Task: estimate the PBEsol+D3(BJ) result for ordered Mg0.5Zn0.5O (No. 31).
Answer: computed direct gap Eg,dir 1.723 eV
In the lab, Mg0.5Zn0.5O (alloy, P63mc) shows a band gap of 4.5 eV (film).

Q: What does HSE06@PBE give for GeBi2Sb2Te7 (No. 164) (remark: doubtful: the step to a band edge, which was taken from another method's bands, may not hold here)?
A: The computed direct gap Eg,dir is 0.438 eV.

Task: estimate the rev-vdW-DF2 result for WGe2SiO8 (No. 143).
Answer: computed direct gap Eg,dir 3.120 eV

Q: What does PBE0@PBE give for NaSH (No. 57)?
A: The computed direct gap Eg,dir is 4.947 eV.